Q: What does PBEsol give for intermetallic Ba4Zn3Al (space group Pmm2) (under +0.75% shear between [100] and [001])?
A: The N(E) within ~0.2 eV of E_F is 0.782 states/eV per atom, the total energy per atom referenced to zero strain is 0.041 meV atom⁻¹ and the shear stress σ_s is 0.053 GPa.

Task: estimate the HSE06+D3 result for N (elemental nitrogen) (space group C2/c).
Answer: calculated E_g (direct) 9.789 eV
When N2 (Pa-3) is measured, the optical gap is 8.5 eV (film, 6 K, VUV absorption).

Q: What does HSE06 give for Bi2AlS4Cl (space group C2/m)?
A: The calculated E_g (direct) is 2.731 eV.

Q: What does rev-vdW-DF2 give for PtSeBr (space group C2/m) (remark: doubtful: it relaxed to a cell whose proportions differ from the given one's by over 8%)?
A: The hole effective mass (harmonic mean over directions) is 1.074 m0.

Q: What does HSE06 give for lead molybdenum oxide (Pb3MoO6) (space group C2/m)?
A: The calculated E_g (direct) is 1.977 eV and the median optical excitation energy is 5.937 eV.

Q: What does rVV10 give for C8H2Cl4O4 (space group C2/m)?
A: The average distance from the Cl site to the atoms in its nearest-neighbour shell is 1.731 Å.

Q: What does r²SCAN give for rutile molybdenum(IV) oxide (space group P4_2/mnm) (+0.75% (110) biaxial strain)?
A: The cell volume per atom is 12 A^3/atom.
In the lab, unstrained MoO2 (P42/mnm) shows a volume of 11.02 Å³/atom (diffraction).

Task: estimate the r²SCAN result for delta3-molybdenum mononitride (at 5 GPa).
Answer: volume change -1.395 %

Task: estimate the r²SCAN+D3(BJ) result for SnS2 (stannic sulfide) (space group R-3m) (at 4 GPa).
Answer: unit-cell parameter a 3.610 Å, c lattice constant 49.95 Å, density 4.846 g/cm³, average nearest-neighbor distance 2.545 Å, shortest S–neighbor distance in the first coordination shell 2.544 Å and first-shell S bond distance (max.) 2.546 Å
Experimentally, SnS2 (P-3m1) at ambient pressure has a density of 4.5 g/cm³ (288 to 298 K). Experimentally, SnS2 (rhombohedral R-3m) at ambient pressure has a = 3.64, c = 53 Å.

Q: What does HSE06 give for Sc4SbTe4 (space group C2/m)?
A: The N(E) within ~0.2 eV of E_F is 0.256 states/eV per atom.

Task: estimate the PET-OMAD-S (machine-learned potential) result for Ga6AlAsSb6 (space group R3m).
Answer: cell volume per atom 28 A^3/atom

Q: What does MACE-MPA-0 (machine-learned potential) give for scandium bismuth oxide (Sc3BiO) (space group Pm-3m) (remark: without LO-TO splitting)?
A: The ω_max(Γ) is 326 cm-1.

Q: What does PBEsol+DMFT give for nickel selenide (Ni3Se) (space group Cmcm)?
A: The calculated energy band gap is 0.0 eV.

Q: What does SevenNet-l3i5+D3(BJ) (machine-learned potential) give for C18H15ClF3NO (space group P1)?
A: The B_0 is 11 GPa.

Task: estimate the AM05 result for W2Co3Cu (space group R-3m) (remark: doubtful: it includes the strain energy of another functional's geometry).
Answer: ΔH_f 0.2 eV atom⁻¹

Task: estimate the r²SCAN result for Bi2Sb2Se3Te3 (space group Pm).
Answer: unit-cell parameter a 7.983 Å, cell length b 4.271 Å, c lattice constant 9.816 Å, density 6.719 g/cm³, average nearest-neighbor distance 2.769 Å and β angle of the conventional unit cell 108.9 deg

Q: What does r²SCAN give for CuInTe2 (copper indium ditelluride) (space group Pmn2_1) (-1.5% (001) biaxial strain)?
A: The total energy per atom referenced to zero strain is 2.544 meV atom⁻¹ and the average in-plane stress (tensile positive) is -0.910 GPa.

Q: What does HSE06 give for strontium scandium ruthenium oxide (Sr2ScRuO6) (space group P-1) (keeping the Sr2LaRuO6 lattice)?
A: The optical absorption threshold at 10 per micron is 3.358 eV, the R at 589 nm is 17.96 %, the 589 nm refractive index is 2.471, the k at 589 nm is 0.000, the 193 nm refractive index is 2.409 and the k at 193 nm is 1.004.

Task: estimate the HSE06 result for NbNi4Co (space group F-43m).
Answer: N(E) within ~0.2 eV of E_F 0.517 states/eV per atom, degree of spin polarisation around E_F -20.25 % and maximum spin magnetic moment on a single atom 1.948 μB

Task: estimate the PBEsol+SOC result for intermetallic IrMn7 (space group Fm-3m) (remark: doubtful).
Answer: calculated energy band gap 0.0 eV

Q: What does SOGGA give for stannite Cu2CdGeSe4 (space group I-42m) (-2.4% uniaxial strain along [110])?
A: The cell volume per atom is 22 A^3/atom.

Task: estimate the HSE06+D3(BJ) result for C12H8Br2AuN4 (space group P-1) (at 2.5 GPa) (remark: doubtful: the average over energy may be far from the value at the Fermi level itself, and can even change the other way).
Answer: N(E) within ~0.4 eV of E_F 0.103 states/eV per atom

Task: estimate the r²SCAN result for scandium cobalt carbide (ScCoC2) (space group Amm2).
Answer: lowest optical phonon frequency at Γ (imaginary shown as negative) 216.6 cm-1

Task: estimate the MEAM (force field) result for 3C-aluminium nitride (under +1.5% shear between [110] and [001]).
Answer: total energy per atom referenced to zero strain 0.717 meV atom⁻¹ and shear stress σ_s 1.474 GPa